With DFT (PBEsol), we obtain for ordered Mg0.5Cd2.5Ir2Ag (I4/mmm, No. 139) a B0 of 144 GPa. Calculations on Fe2CoGe (P4/mmm) with DFT (r2SCAN) (remark: doubtful) yield an elastic stiffness coefficient c44 of 91.57 GPa, a νH of 0.289, a vL (polycrystal) of 5.306 km s⁻¹, a transverse elastic wave velocity in the polycrystal of 2.890 km s⁻¹ and an elastic-constant Debye temperature TD of 416.5 K. Calculations on Rb2HfBr6 (I4/m) with DFT (PBEsol) yield an elastic stiffness coefficient c33 of 13.75 GPa, an elastic stiffness coefficient c44 of 4.79 GPa, a νH of 0.322, a vL (polycrystal) of 1.954 km s⁻¹, a transverse elastic wave velocity in the polycrystal of 1.002 km s⁻¹ and an elastic-constant Debye temperature TD of 104.0 K. With hybrid DFT (HSE06), we obtain for Mg2BeS3 (Cc) (+1.5% shear strain between [010] and [001]) a theoretical energy gap of 4.39 eV. Calculations on K3TeF (Pm-3m, No. 221) with AM05 yield a theoretical direct gap Eg,dir of 2.464 eV. Calculations on Hf2NbC3 (P-3m1, No. 164) with DFT (PBEsol) yield an elastic stiffness coefficient c33 of 516.8 GPa, an elastic stiffness coefficient c44 of 222.7 GPa, a Drude plasma energy ħω_p averaged over directions of 4.741 eV, an ab-plane unscreened plasma frequency of 4.699 eV, a free-carrier plasma energy in the c direction of 4.824 eV and an orientationally averaged ρλ figure of merit of 13.82 10⁻¹⁶ Ω m². Calculations on Cs2NaAlCl6 (Fm-3m, No. 225) with DFT (r2SCAN) (remark: without LO-TO splitting) yield a highest Γ-point phonon frequency of 326 1/cm. Calculations on CuGa3Sb2Te2 (P-4m2, No. 115) with PET-MAD-S 1.6 (machine-learned potential) yield an elastic stiffness coefficient c44 of 36.25 GPa, a νH of 0.272, a vL (polycrystal) of 3.865 km s⁻¹, a transverse elastic wave velocity in the polycrystal of 2.162 km s⁻¹ and an elastic-constant Debye temperature TD of 235.3 K. Experimentally, Mo3Ge (Pm-3n) has a Debye temperature of 510 K (polycrystal, calorimetric, low-temperature specific heat). With PET-OMAD-S (machine-learned potential), we obtain for A15 Mo3Ge a vL (polycrystal) of 6.246 km s⁻¹, a transverse elastic wave velocity in the polycrystal of 3.463 km s⁻¹ and an elastic-constant Debye temperature TD of 468.2 K. With DFT-LDA, we obtain for TaPt (Cmcm, No. 63) an electronic density of states near the Fermi level (within about 0.2 eV) of 0.898 states/eV per atom and a mean Fermi velocity ⟨vF⟩ of 3.686 10⁵ m/s. Calculations on Tl2HgSiSe4 (I-42m, No. 121) ((100) biaxial strain, ε = -1.5%) with DFT (PBEsol) (remark: without LO-TO splitting) yield a highest Γ-point phonon frequency of 385 1/cm. With DFT (PBEsol), we obtain for Al4TiSnO10 (Amm2, No. 38) a V/N of 10.6 Å3/atom.